Simulation summary

PBEsol run on orthorhombic HfN4TiZr2 (#25) finished: DOS within ~0.2 eV of EF = 0.357 states/eV per atom
PBE+D3(BJ) run on monoclinic NbPtS6Sn (#8), -0.8% biaxial strain in the (010) plane finished: a-axis length = 12.51 Å, unit-cell parameter b = 3.526 Å, lattice parameter c = 8.318 Å, mass density = 5.639 g cm⁻³, average nearest-neighbor distance = 2.429 Å, minimum first-shell distance around Nb = 2.342 Å
PBE run on orthorhombic BiHf2KO6 (#25), +1.5% uniaxial strain along [100] finished: calculated band gap = 3.24 eV
PET-OMAD-S (machine-learned potential) run on MnP-type GeNi, +0.75% biaxial strain in the (001) plane finished: mean atomic volume = 13.2 Å^3/atom [observed: unstrained GeNi (Pnma): volume 13.40 Å³/atom (diffraction)]